DFT-r2SCAN predicts that MgMn3As2 (space group #115) has a mean atomic volume of 17 Å³/atom.
DFT-r2SCAN predicts that ScAuBe (space group #194) (non-spin-polarized) has a B0 of 111 GPa.
DFT-PBE predicts that EuCrO3 (space group #221) has a net spin moment of 1.3 μB/atom.
r2SCAN+rVV10 gives BaAg2O4 (space group #131) a mean atomic volume of 18 Å³/atom.
DFT-PBE predicts that LuAlO3 (space group #15) has a mean atomic volume of 13 Å³/atom.
DFT-r2SCAN predicts that Ca2Pt3 (space group R-3m) has a net spin moment of 0.0 μB/atom.
DFT-PBE predicts that ScNiGa (space group #44) (non-spin-polarized) has a B0 of 106 GPa.
DFT-PBE gives Mg3OCl4 (space group #46) a formation enthalpy of -2.0 eV atom⁻¹.
DFT-HSE06 gives TlNbWO6 (space group #46) a calculated band gap Eg of 4.5 eV.
DFT (LDA) predicts that Sc3Zr3CoBi2 (space group P-62m) has a formation enthalpy of -0.5 eV atom⁻¹.
DFT-HSE06 gives Cs2CdGeI6 (space group #160) a calculated band gap Eg of 1.3 eV.
DFT-PBE predicts that NaLiSiF6 (space group #216) has a formation enthalpy of -3.1 eV atom⁻¹.
DFT-r2SCAN predicts that LuOCl (space group Amm2) has a formation enthalpy of -3.3 eV atom⁻¹. As measured, LuOCl (R-3m) has a formation enthalpy of -3.411 eV/atom (solution calorimetry in 1.000 N HCl).
DFT-r2SCAN gives EuAu2P2 (space group I4/mmm) a theoretical density of 10.39 g/cm3, a decomposition energy (negative if stable) of 185 meV/atom, a cohesive energy per atom of 3.67 eV atom⁻¹ and a density of states at the Fermi level of 0.39 per eV per atom.
DFT-PBE gives Hf4Os7As6 (space group Im-3m) a mean atomic volume of 16 Å³/atom.
DFT-PBE gives Li6NH3 (space group #15) a B0 of 20 GPa.
DFT-r2SCAN predicts that AuCrS2 (space group #166) has a B0 of 87 GPa.
DFT-r2SCAN gives CsK2As7 (space group #9) a mean atomic volume of 34 Å³/atom.
DFT (LDA) predicts that ZnMnO2 (space group #122) has a formation enthalpy of -1.5 eV atom⁻¹.
r2SCAN+U gives CoF4 (space group #1) a formation enthalpy of -1.7 eV atom⁻¹.
DFT-PBE predicts that TaAs2 (space group #12) has a net spin moment of 0.0 μB/atom.
DFT-r2SCAN predicts that NaCr2F6 (space group C2/c) has a net spin moment of 0.8 μB/atom.
DFT-HSE06 gives KBO2 (space group #36) a calculated direct band gap of 5.99 eV.
DFT-HSE06 gives K2BaO2 (space group #15) a net spin moment of 0.0 μB/atom.